Computed values

r2SCAN gives zircon thorium germanate (uniaxial strain ∥ [100]: -1%) a V/N of 14.3 Å³/atom. In the lab, unstrained ThGeO4 (I41/amd) shows a volume of 14.24 Å³/atom (diffraction).
PBE predicts that Cd$_{5}$Hg$_{3}$S$_{7}$Se (space group R3m) (uniaxial strain ∥ [0001]: +3%) has a V/N of 27.2 Å³/atom.
PBEsol predicts that Lu$_{2}$InGaO$_{6}$ (space group R3) has a bulk modulus K of 170 GPa.
PBEsol gives AgNiAsBr (space group R3m) (at a pressure of 6 GPa) a D(E) averaged from about 0.2 eV below to about 0.2 eV above E$_{F}$ of 0.596 states/eV per atom and an average band velocity magnitude at E$_{F}$ of 3.555 10⁵ m/s.
r2SCAN gives PtNiGeSi (space group Pmc2$_{1}$) (remark: doubtful: it includes the strain energy of another functional's geometry) an E$_{form}$ of -0.44 eV atom⁻¹.
GFN1-xTB (tight binding) predicts that gamma-silicon nitride (space group Fd$\bar{3}$m) ((001)-plane biaxial strain: +0.5%) has a calculated band gap of 4.45 eV. As measured, unstrained Si3N4 (γ, spinel, Fd-3m) has a band gap of 5.05 eV (direct).
r2SCAN gives Sc3Ge2N3O4 (space group I-4m2) a hole conductivity effective mass (directional harmonic mean) of 1.133 mₑ.
r2SCAN predicts that LaYV$_{2}$O$_{6}$ (space group P4/mmm) (remark: not the ground state; doubtful) has a V/N of 11.5 Å³/atom.
PBEsol predicts that YNb (space group P-6m2) has a V/N of 22.5 Å³/atom.
PBE predicts that a sheet of GeS has an EA of 3.34 eV.
PET-OMAD-S (machine-learned potential) predicts that Hf$_{3}$Si$_{3}$N$_{8}$ (space group P31c) has a bulk modulus K of 161 GPa.
PBE predicts that Ba2SnPbO6 (space group Fm-3m) (+1% biaxial strain in the (001) plane) has a strain energy of 2.048 meV per atom and an average in-plane stress (σ$_{xx}$ + σ$_{yy}$)/2 (tensile > 0) of 2.356 GPa.